Calculated properties

tetragonal InTe (space group I4/mcm), (101) slab, 8.1 Å thin film
functional: PBEsol
electron affinity χ: 4.07 eV

monoclinic Y$_2$HfTiO$_7$ (space group Cm)
functional: PBEsol
cell parameter a: 6.745 Å
unit-cell parameter b: 9.394 Å
lattice parameter c: 5.381 Å

trigonal MgZnSe$_2$ (space group P3m1)
functional: PBE0
calculated widest DOS gap near the Fermi level E$_F$: 3.287 eV
calculated energy gap between occupied and unoccupied states: 3.287 eV

triclinic Ga$_2$Al$_4$P$_2$SbAs$_3$ (space group P1)
functional: MACE-MPA-0+D3(BJ) (machine-learned potential)
Hill shear modulus: 36.46 GPa
aggregate Young's modulus Y (VRH): 95.43 GPa
highest phonon frequency at q = 0 for the cell used in the calculation: 409.8 1/cm
energy of mixing ΔE$_{mix}$ (reference states: GaAl$_2$PAs$_2$ and GaAl$_2$PSb$_2$, both in space group Cm): 3.154 meV per atom
Poisson's ratio (Hill): 0.309
theoretical Vickers hardness (H$_v$, empirical model): 5.505 GPa

hexagonal ReFe$_3$ (space group P6$_3$/mmc), (0001) slab, 8.1 Å thin film
functional: PBE
surface energy γ: 2.82 J m-2

monoclinic Pt$_4$GeSi$_3$ (space group Pm), Al at the Si position (Al$_{\mathrm{Si}}$) (site 2 of 3), sublattice concentration 1/12
functional: PBEsol
average DOS within approximately ±0.4 eV of the Fermi level: 0.247 states/eV per atom

trigonal PtPBr (space group P3m1)
functional: PBE+D3(BJ)
average DOS within approximately ±0.4 eV of the Fermi level: 0.161 states/eV per atom

hcp Sc
functional: LDA
volume per atom: 22.5 Å³/atom
expt.: volume = 25.00 Å³/atom (diffraction)